NaZnAsO4 [I-4]
functional: r2SCAN+D4
volume: 13.8 Å³ per atom

Ga3Al2P3As2 [Imm2]
functional: HSE06
formation energy: -0.57 eV per atom

Zn6HfO8 [Fm-3m]
functional: PBEsol+U
elastic constant C44: 76.21 GPa
Poisson's ratio (Hill average): 0.321
longitudinal speed of sound in a polycrystal: 5.663 km/s
transverse speed of sound in a polycrystal: 2.909 km/s
elastic Debye temperature: 440.4 K

Sb2Se2Te [R3m], -0.5% uniaxial strain along [0001]
functional: r2SCAN0
remark: doubtful: the step to a band edge, which was taken from another method's bands, may not hold here
calculated band gap: 0.78 eV

PtCd5 [P-62m]
functional: PBEsol
density of states within about 0.2 eV of the Fermi level: 0.285 states/eV per atom
Drude plasma energy (mean over directions): 7.247 eV
Drude plasma energy (in the basal plane): 7.087 eV
Drude plasma energy (along c): 7.556 eV
resistivity times mean free path, ρλ (mean over directions): 10.98 10⁻¹⁶ Ω m²
resistivity times mean free path, ρλ (in the basal plane): 11.29 10⁻¹⁶ Ω m²

KNa4I5 [R-3m]
functional: PBEsol
elastic Debye temperature: 153.8 K

CsLi2As [R-3m]
functional: LDA
hole mass (harmonic mean over directions): 0.337 m_e

VRuCoSi3 [R3m], +2% biaxial strain in the (0001) plane
functional: r2SCAN
remark: doubtful: two programs disagree under PBEsol
density of states within about 0.2 eV of the Fermi level: 0.805 states/eV per atom
energy relative to the unstrained cell: 11.24 meV/atom
mean in-plane stress, positive in tension: 5.611 GPa

ScLiSe2 [R3m]
functional: r2SCAN
volume: 22.8 Å³ per atom

InGaAl4As6 [P3m1]
functional: r2SCAN
remark: doubtful
lattice thermal conductivity along the c axis at 300 K: 13.06 W/(m K)

Au2CuIn2Sn [R3m]
functional: HSE06
volume: 22.1 Å³ per atom

KMg4Sb3 [R-3m]
functional: PBEsol
electron effective mass: 0.29 electron masses

Na2HgSiS4 [I-42m]
functional: PBEsol
electron effective mass: 0.24 electron masses

6H-SiC [P63mc], +1% biaxial strain in the (11-20) plane
functional: SevenNet-0 (machine-learned potential)
energy relative to the unstrained cell: 2.743 meV/atom
mean in-plane stress, positive in tension: 4.155 GPa

Al5P2As3 [I-4m2]
functional: r2SCAN
remark: doubtful
electron effective mass: 0.33 electron masses

CdZn4Te5 [R3m]
functional: r2SCAN+D4
remark: doubtful: it includes the strain energy of another functional's geometry
formation energy: -0.53 eV per atom

CsPbBr3 [R-3c], +3% biaxial strain in the (0001) plane
functional: HSE06
calculated smallest direct gap: 2.612 eV
energy relative to the unstrained cell: 6.665 meV/atom
mean in-plane stress, positive in tension: 0.860 GPa

Rh3Cu2In [P4/mmm]
functional: PBEsol
formation energy: -0.02 eV per atom

Be [P63/mmc]
functional: r2SCAN
density of states within about 0.2 eV of the Fermi level: 0.066 states/eV per atom
Drude plasma energy (mean over directions): 5.954 eV
Drude plasma energy (in the basal plane): 6.343 eV
Drude plasma energy (along c): 5.090 eV
resistivity times mean free path, ρλ (mean over directions): 18.70 10⁻¹⁶ Ω m²
resistivity times mean free path, ρλ (in the basal plane): 16.96 10⁻¹⁶ Ω m²

Sr2CAs2ClBr [Cm], -1.5% uniaxial strain along [010], other dimensions held
functional: HSE06
mean distance to the nearest neighbour: 2.438 Å
shortest distance from C to its first shell of neighbours: 1.747 Å
longest distance from C to its first shell of neighbours: 1.748 Å

ZrCoSi2 [R-3m]
functional: MS2
density of states within about 0.2 eV of the Fermi level: 0.525 states/eV per atom
mean Fermi velocity: 4.417 10⁵ m/s

CaS2O6 [R3]
functional: SCAN+rVV10
electron effective mass: 0.99 electron masses

Ba2Cu2Cd2S5 [C2/m], -2% uniaxial strain along [001]
functional: r2SCAN
energy relative to the unstrained cell: 1.957 meV/atom
uniaxial stress, positive in tension: -1.404 GPa

AgAl [P4/mmm]
functional: LAK
volume: 17.6 Å³ per atom
expt.: AgAl (R-3m): volume 17.18 Å³/atom (diffraction)

GaNbO4 [F-43m]
functional: SCAN+rVV10
calculated smallest direct gap: 5.455 eV

InGaS2Te [Cc]
functional: AM05
formation energy: -0.52 eV per atom

Sr2ZnCuAs2 [P-6m2]
functional: HSE06
formation energy: -0.82 eV per atom

Co3Pt6Cu2Ni [C2/m]
functional: HSE06
density of states within about 0.4 eV of the Fermi level: 0.358 states/eV per atom
spin polarisation near the Fermi level: -21.90 %
largest spin moment on one atom: 2.339 μB
energy of mixing from CoPt2Cu and CoPt2Ni in the R-3m structure: 18.45 meV/atom

Lu2TaNbO8 [P2]
functional: WC
remark: doubtful: it includes the strain energy of another functional's geometry
formation energy: -3.25 eV per atom

Ge3Si2C [I-4m2], at 5 GPa
functional: BEEF-vdW
volume: 17.7 Å³ per atom

cubic CsPbCl3 [Pm-3m]
functional: SevenNet-0 (machine-learned potential)
lowest optical phonon at the zone centre (negative if imaginary): 20.58 cm⁻¹

Ag2LaInSi [I4mm]
functional: PET-OMat-S (machine-learned potential)
elastic constant C44: 45.14 GPa
Poisson's ratio (Hill average): 0.303
longitudinal speed of sound in a polycrystal: 4.003 km/s
transverse speed of sound in a polycrystal: 2.129 km/s
elastic Debye temperature: 251.1 K